{"formula": "CaV₂O₆", "sg": "C2/m", "xc": "DFT (PBEsol)", "density ρ [g/cc]": 3.019, "average nearest-neighbor distance ⟨d_NN⟩ [Å]": 1.777, "unit cell dimension b [Å]": 3.621, "c lattice constant [Å]": 7.172, "average distance from the Ca site to its 4 nearest neighbors [Å]": 2.328, "experimental value": "a = 10.063, b = 3.674, c = 7.04 Å (powder, synchrotron X-ray diffraction, on the paper's own axes)"}
{"formula": "Mo₂TiTe₆", "sg": "C2/m", "xc": "r²SCAN+rVV10", "density ρ [g/cc]": 7.006, "average nearest-neighbor distance ⟨d_NN⟩ [Å]": 2.713, "lattice parameter along the a axis [Å]": 15.10, "unit cell dimension b [Å]": 3.596, "c lattice constant [Å]": 9.497, "β angle of the conventional unit cell [deg]": 112.4}
{"formula": "Ba₂H₂BrI", "sg": "P4mm", "xc": "DFT (r2SCAN)", "density ρ [g/cc]": 4.824, "average nearest-neighbor distance ⟨d_NN⟩ [Å]": 2.949, "lattice parameter along the a axis [Å]": 4.622, "c lattice constant [Å]": 7.791, "average distance from the Ba site to its 4 nearest neighbors [Å]": 2.698}
{"formula": "Ti₂RhPtAl₂", "sg": "P6̄m2", "xc": "DFT (PBEsol)", "density ρ [g/cc]": 8.445, "average nearest-neighbor distance ⟨d_NN⟩ [Å]": 2.543, "lattice parameter along the a axis [Å]": 4.412, "c lattice constant [Å]": 5.223, "average distance from the Al site to its 11 nearest neighbors [Å]": 2.731}
{"formula": "CsScS₂", "sg": "R3̄m", "xc": "DFT (r2SCAN)", "density ρ [g/cc]": 3.859, "average nearest-neighbor distance ⟨d_NN⟩ [Å]": 2.834, "lattice parameter along the a axis [Å]": 3.884, "c lattice constant [Å]": 23.91, "average distance from the Sc site to its 6 nearest neighbors [Å]": 2.634}
{"formula": "BaCdCO3F2", "sg": "P63/m", "xc": "DFT (r2SCAN)", "density ρ [g/cc]": 5.404, "average nearest-neighbor distance ⟨d_NN⟩ [Å]": 1.817, "lattice parameter along the a axis [Å]": 4.965, "c lattice constant [Å]": 10.01, "average distance from the Cd site to its 5 nearest neighbors [Å]": 2.258}
{"formula": "BaSrAu4O4", "sg": "I-4m2", "xc": "DFT (r2SCAN)", "density ρ [g/cc]": 9.731, "average nearest-neighbor distance ⟨d_NN⟩ [Å]": 2.131, "lattice parameter along the a axis [Å]": 5.933, "c lattice constant [Å]": 10.44, "mean bond length at the Ba site for 2-fold coordination [Å]": 2.594, "mean bond length at the Sr site for 2-fold coordination [Å]": 2.444}
{"formula": "SbSeO", "sg": "I4/mmm", "xc": "DFT (r2SCAN)", "density ρ [g/cc]": 6.243, "average nearest-neighbor distance ⟨d_NN⟩ [Å]": 2.309, "lattice parameter along the a axis [Å]": 3.880, "c lattice constant [Å]": 15.32, "average distance from the Sb site to its 4 nearest neighbors [Å]": 2.292}
{"formula": "Y2RuNi3", "sg": "R-3m", "xc": "DFT (r2SCAN)", "density ρ [g/cc]": 8.032, "average nearest-neighbor distance ⟨d_NN⟩ [Å]": 2.679, "lattice parameter along the a axis [Å]": 5.042, "c lattice constant [Å]": 12.81, "average distance from the Ru site to its 6 nearest neighbors [Å]": 2.585}
{"formula": "MoCo", "sg": "Pmma", "xc": "DFT (r2SCAN)", "density ρ [g/cc]": 10.17, "average nearest-neighbor distance ⟨d_NN⟩ [Å]": 2.571, "lattice parameter along the a axis [Å]": 4.231, "unit cell dimension b [Å]": 2.616, "c lattice constant [Å]": 4.568, "average distance from the Co site to its 12 nearest neighbors [Å]": 2.608}
{"formula": "Pd2FeAu", "sg": "P4/mmm", "xc": "DFT (PBEsol)", "density ρ [g/cc]": 13.33, "average nearest-neighbor distance ⟨d_NN⟩ [Å]": 2.641, "lattice parameter along the a axis [Å]": 2.759, "c lattice constant [Å]": 7.619, "average distance from the Fe site to its 12 nearest neighbors [Å]": 2.654}
{"formula": "SnZnS2", "sg": "P3m1", "xc": "DFT (r2SCAN)", "density ρ [g/cc]": 4.434, "average nearest-neighbor distance ⟨d_NN⟩ [Å]": 2.443, "lattice parameter along the a axis [Å]": 3.877, "c lattice constant [Å]": 7.141, "average distance from the Zn site to its 10 nearest neighbors [Å]": 3.271}
{"formula": "V₃Re₂WP₆", "sg": "P3̄1m", "xc": "DFT (r2SCAN)", "density ρ [g/cc]": 9.106, "average nearest-neighbor distance ⟨d_NN⟩ [Å]": 2.389, "lattice parameter along the a axis [Å]": 5.488, "c lattice constant [Å]": 6.256, "mean bond length at the W site for 6-fold coordination [Å]": 2.444, "mean bond length at the Re site for 6-fold coordination [Å]": 2.438}
{"formula": "AuCa", "sg": "Cmcm", "xc": "DFT (PBEsol)", "density ρ [g/cc]": 7.212, "average nearest-neighbor distance ⟨d_NN⟩ [Å]": 2.854, "lattice parameter along the a axis [Å]": 5.596, "c lattice constant [Å]": 4.905, "average distance from the Ca site to its 5 nearest neighbors [Å]": 2.997}
{"formula": "Ti3WO8", "sg": "Immm", "xc": "DFT (r2SCAN)", "density ρ [g/cc]": 5.900, "average nearest-neighbor distance ⟨d_NN⟩ [Å]": 1.960, "lattice parameter along the a axis [Å]": 5.928, "unit cell dimension b [Å]": 6.527, "c lattice constant [Å]": 6.625, "average distance from the Ti site to its 6 nearest neighbors [Å]": 1.980}
{"formula": "SrPbWO₆", "sg": "P312", "xc": "DFT (r2SCAN)", "density ρ [g/cc]": 6.990, "average nearest-neighbor distance ⟨d_NN⟩ [Å]": 2.027, "lattice parameter along the a axis [Å]": 5.490, "c lattice constant [Å]": 5.230, "average distance from the W site to its 6 nearest neighbors [Å]": 1.930}
{"formula": "YAgSeS", "sg": "Cm", "xc": "hybrid DFT (HSE06)", "density ρ [g/cc]": 5.127, "average nearest-neighbor distance ⟨d_NN⟩ [Å]": 2.635, "lattice parameter along the a axis [Å]": 15.49, "unit cell dimension b [Å]": 4.101, "c lattice constant [Å]": 7.101, "β angle of the conventional unit cell [deg]": 117.8}
{"formula": "Li₂N₃Br", "sg": "P4/mbm", "xc": "hybrid DFT (HSE06)", "density ρ [g/cc]": 2.541, "average nearest-neighbor distance ⟨d_NN⟩ [Å]": 1.930, "lattice parameter along the a axis [Å]": 5.284, "c lattice constant [Å]": 6.358, "average distance from the Li site to its 4 nearest neighbors [Å]": 2.458}
{"formula": "Be₄S₃O", "sg": "P4̄3m", "xc": "DFT (r2SCAN)", "density ρ [g/cc]": 2.513, "average nearest-neighbor distance ⟨d_NN⟩ [Å]": 1.883, "lattice parameter along the a axis [Å]": 4.610, "mean bond length at the S site for 4-fold coordination [Å]": 2.086, "mean bond length at the O site for 4-fold coordination [Å]": 1.762}
{"formula": "AuCu", "sg": "P6̄m2", "xc": "DFT (r2SCAN)", "density ρ [g/cc]": 14.55, "average nearest-neighbor distance ⟨d_NN⟩ [Å]": 2.696, "lattice parameter along the a axis [Å]": 2.829, "c lattice constant [Å]": 4.289, "average distance from the Au site to its 12 nearest neighbors [Å]": 2.763, "experimental value": "AuCu (tetra-auricupride, P4/mmm): density = 15.03 g/cm³"}
{"formula": "AcLaTl₂Se₂S₂", "sg": "P2/m", "xc": "hybrid DFT (HSE06)", "density ρ [g/cc]": 6.441, "average nearest-neighbor distance ⟨d_NN⟩ [Å]": 3.051, "lattice parameter along the a axis [Å]": 7.658, "unit cell dimension b [Å]": 4.420, "c lattice constant [Å]": 8.028, "β angle of the conventional unit cell [deg]": 109.0}
{"formula": "InAl₄NAs₄", "sg": "R3m", "xc": "DFT (r2SCAN)", "density ρ [g/cc]": 4.194, "average nearest-neighbor distance ⟨d_NN⟩ [Å]": 2.312, "lattice parameter along the a axis [Å]": 3.910, "c lattice constant [Å]": 48.14, "average distance from the N site to its 4 nearest neighbors [Å]": 2.197}
{"formula": "K₂Al₂Se₃S", "sg": "P1", "xc": "DFT (r2SCAN)", "density ρ [g/cc]": 2.505, "average nearest-neighbor distance ⟨d_NN⟩ [Å]": 2.556, "lattice parameter along the a axis [Å]": 6.035, "unit cell dimension b [Å]": 7.181, "c lattice constant [Å]": 7.207, "mean bond length at the S site for 2-fold coordination [Å]": 2.252}
{"formula": "KYS₂", "sg": "P6₃/mmc", "xc": "DFT (r2SCAN)", "density ρ [g/cc]": 3.079, "average nearest-neighbor distance ⟨d_NN⟩ [Å]": 2.872, "lattice parameter along the a axis [Å]": 4.033, "c lattice constant [Å]": 14.71, "average distance from the K site to its 6 nearest neighbors [Å]": 3.197}